B-tantalum pentoxide (C2/c, #15)
functional: DFT (r2SCAN)
mean atomic volume: 12.0 A^3/atom
measured: Ta2O5 (Pmmm): volume = 12.73 Å³/atom (diffraction)

Sr4Bi2Te (I-42d, #122), temperature: 600, bands: hse06, carriers: electrons, doping: 19
functional: phonons at Γ and the response to a field (r²SCAN)
low-frequency dielectric constant used as input to AMSET: 17.5
effective polar phonon frequency in energy units: 16 meV